First-principles data

AgMg2InTe4 (space group #82) by HSE → calculated smallest direct band-gap energy E_g,dir 1.85 eV
ZnInIO6 (space group #163) by HSE → calculated smallest direct band-gap energy E_g,dir 2.72 eV
RbKSi2H6 (space group #160) by GGA-PBE → calculated smallest direct band-gap energy E_g,dir 2.19 eV
LaGeSbO6 (space group #149) by HSE → calculated smallest direct band-gap energy E_g,dir 5.77 eV
BaGaSiH (space group #156) by HSE → calculated smallest direct band-gap energy E_g,dir 1.53 eV
LiAl(CO3)2 (space group R-3) by HSE → calculated smallest direct band-gap energy E_g,dir 7.46 eV, density ρ 2.92 g/cm3
AgTaO3 (space group R-3c) by HSE → calculated smallest direct band-gap energy E_g,dir 3.50 eV
zinc-blende GaP (space group #216) by HSE → calculated smallest direct band-gap energy E_g,dir 2.79 eV [measured: smallest direct gap = 2.74 eV]
La3ZnO5Cl (space group #129) by r²SCAN → calculated smallest direct band-gap energy E_g,dir 1.95 eV
Hg2P2Se6 (space group #15) by HSE06+D3 → calculated smallest direct band-gap energy E_g,dir 1.94 eV, density ρ 6.37 g/cm3, ΔE vs. competing phases -36 meV atom⁻¹ [measured: density = 6.05 g/cm³ (monoclinic, directly measured, not X-ray)]
NaGdS2 (space group C2/m) by HSE → calculated smallest direct band-gap energy E_g,dir 3.17 eV [measured: NaGdS2 (R-3m): band gap = 3.76 eV (doped, band edge in photoluminescence excitation)]
PdP2 (space group C2/c) by HSE06+D3 → calculated smallest direct band-gap energy E_g,dir 1.22 eV, density ρ 5.85 g/cm3, ΔE vs. competing phases -191 meV atom⁻¹ [measured: density = 5.631 g/cm³ (NiP2 type, calculated from the unit cell)]
α-quartz GeO2 by r²SCAN → calculated smallest direct band-gap energy E_g,dir 4.28 eV [measured: band gap = 6.6 eV (hexagonal, quartz type)]
Ba2ZnWO6 (space group #225) by r²SCAN → calculated smallest direct band-gap energy E_g,dir 3.54 eV
pyrochlore Lu2Ge2O7 by HSE → calculated smallest direct band-gap energy E_g,dir 5.50 eV
Ba2AuO2I (space group #12) by HSE → calculated smallest direct band-gap energy E_g,dir 3.66 eV
Th5O6Se4 (space group #139) by HSE → calculated smallest direct band-gap energy E_g,dir 1.77 eV
Ba3Er2O5Te (space group P4/mmm) by HSE (remark: 4f levels left out) → calculated smallest direct band-gap energy E_g,dir 3.03 eV
SiPS (space group Pnna) by HSE06+D3 → calculated smallest direct band-gap energy E_g,dir 3.09 eV, density ρ 2.53 g/cm3, ΔE vs. competing phases 66 meV atom⁻¹
BiScO4 (space group #13) by HSE → calculated smallest direct band-gap energy E_g,dir 2.66 eV
cubic perovskite LiSrF3 by r²SCAN → calculated smallest direct band-gap energy E_g,dir 8.11 eV
CdCl2-type CdBr2 (space group R-3m) by HSE → calculated smallest direct band-gap energy E_g,dir 4.21 eV [measured: band gap = 4.47 eV]
BeNiF6 (space group #2) by HSE → calculated smallest direct band-gap energy E_g,dir 3.36 eV
ZnSiCl (space group #164) by HSE → calculated smallest direct band-gap energy E_g,dir 1.52 eV